Simulation summary

Cu2ZrSe3 (C2/m) was studied in HSE06, where its calculated band-gap energy equals 1.22 eV.
When unstrained BaSi2 (orthorhombic, BaSi2 type, Pnma) is measured, the band gap is 1.3 eV (300 K, indirect; one of two listed values). Within PBEsol0, orthorhombic BaSi2 (Pnma) (+1.6% biaxial strain in the (010) plane, other dimensions held) is found to have a calculated band-gap energy of 2.05 eV.
Within HSEsol, CoSnCl4F2 (P-1) is found to have a calculated band-gap energy of 3.49 eV.
K3Li3P2 (R-3m) was studied in HSE06, where its calculated band-gap energy equals 1.85 eV.
Within PBEsol, Al4CO4 (Cmc21) (biaxially strained by -0.5% in the (001) plane) is found to have a calculated band-gap energy of 3.77 eV.
Within MS2, PbAl2O4 (P6322) is found to have a calculated band-gap energy of 3.21 eV.
Within LDA, YGe2NbO8 (I-4) (on the lattice of ScGe2NbO8) is found to have a calculated band-gap energy of 2.94 eV.
Zr4Ag3AuZn4 (Imm2) was studied in r2SCAN, where its calculated band-gap energy equals 0.00 eV.
ordered AlP0.2Sb0.8 (I-4) (biaxially strained by +1.2% in the (001) plane) was studied in LDA, where its calculated band-gap energy equals 1.12 eV.
GeSn2 (P3m1) was studied in HSE06, where its calculated band-gap energy equals 0.00 eV.
Within rev-vdW-DF2, Zn4IrCu (I4/mmm) is found to have a calculated band-gap energy of 0.00 eV.
Within HSE06, Ba2TaSnO6 (P4/mmm) (at 12 GPa) is found to have a calculated band-gap energy of 0.00 eV.
Within HSE06, Au5Al (P-62m) is found to have a calculated band-gap energy of 0.00 eV.
Within HSE06, NaLiCdTiO4 (I-4) (biaxially strained by +3% in the (001) plane, cell otherwise fixed) is found to have a calculated band-gap energy of 4.29 eV.
Within DSH+SOC, ordered In0.4Al0.6N (R3m) (at a pressure of 5 GPa) is found to have a calculated band-gap energy of 2.60 eV.
Hf2GaN (R3m) (at 7.5 GPa) was studied in LDA, where its calculated band-gap energy equals 0.00 eV.
BaNiF6 (R-3m) (+1% [1-100] uniaxial strain) was studied in PBEsol, where its calculated band-gap energy equals 1.40 eV.
SnSeTe (P3m1) was studied in rVV10, where its calculated band-gap energy equals 0.00 eV.
Within rVV10, Hf2TiS3Se3 (P3m1) is found to have a calculated band-gap energy of 0.20 eV.
CaMgSn2O6 (Imm2) was studied in HSEsol+SOC, where its calculated band-gap energy equals 3.47 eV.
TiGaSi (Cmcm) (biaxially strained by +2.4% in the (001) plane, cell otherwise fixed) was studied in PBEsol+DMFT, where its calculated band-gap energy equals 0.00 eV.
Within HSE06, FrCs2I3Cl6 (C2/m) is found to have a calculated band-gap energy of 3.34 eV.
In experiments on unstrained CuCd2InSe4 (alloy, F-43m), the band gap is 1.05 eV. Within HSE06, CuCd2InSe4 (Cm) (biaxially strained by +2% in the (010) plane) is found to have a calculated band-gap energy of 0.56 eV.
Within MS-PBEl, Sr2Mg2CdAgSn4 (C222) is found to have a calculated band-gap energy of 0.00 eV.